Compound	Space group	Case	lab value	Method	Average volume per atom [Å3/atom]
10H-SiC	P3m1	at 4 GPa	SiC (P3m1) at ambient pressure: volume 10.34 Å³/atom (diffraction)	Tersoff (force field)	10.2
Bi2Cu2O2SSe	P4mm, tetragonal	-1.2% [001] uniaxial strain	-	MACE-MPA-0+D3(BJ) (machine-learned potential)	16.3
Be4GeSn	R-3m, rhombohedral	-	-	r2SCAN meta-GGA	14.5
TiZr3SSe7	P3m1	+1% biaxial strain in the (0001) plane	-	DFT-LDA	22.7
BaGa2Se4	Cccm, orthorhombic	-	-	r2SCAN meta-GGA	29.4
1T-Se2Ti	P-3m1, trigonal	-	volume 21.60 Å³/atom (diffraction)	HSE06+D3(BJ)	20.2
Ca2STe	P4/mmm	-	-	PET-OMat-S (machine-learned potential)	28.3
Ag2MgZnAs2	P-4m2	-	-	GAM	22.3
Cl2Ge	P2_12_12_1, orthorhombic	-	-	rVV10	27.0
Pd3Pt	I4/mmm, tetragonal	-	-	PET-MAD-S 1.6 (machine-learned potential)	15.0
1T-S2Ti	-	+2% [11-20] uniaxial strain	unstrained S2Ti (P-3m1): volume 18.96 Å³/atom (diffraction)	HSE06+D3(BJ)	18.1
N6NbTi5	P-3m1, trigonal	-	-	GGA-PBEsol	9.5
ScCdNi4	F-43m	+1% uniaxial strain along [001]	-	r2SCAN meta-GGA	13.2
LuSe4Ta	P2/c, monoclinic	-	-	GGA-PBEsol	23.6
AlLa3Tl2Y3Zn3	Imm2, orthorhombic	-	-	HSE06 hybrid DFT	26.8
Sr4Te3	R-3m	-	-	GGA-PBEsol	39.5
Mg6STe5	Pm, monoclinic	-	-	vdW-DF-cx	32.3
InNaTe2	C2, monoclinic	-	InNaTe2 (I4/mcm): volume 31.53 Å³/atom (diffraction)	r2SCAN meta-GGA	33.2
VFeSb	F-43m	-	-	PET-OMat-S (machine-learned potential)	16.2
CsRbS4Sc2	P-6m2, hexagonal	-	-	r2SCAN meta-GGA	25.1
CaSe4Sr	P2/c, monoclinic	-	-	r2SCAN+D4	28.3
Na3O4V	P-43m, cubic	-	-	GGA-PBEsol	14.8
RhPt2Al3	P4/mmm	-	-	HSE12	13.9
α-CdIn2Se4	-	-	-	r2SCAN meta-GGA	29.3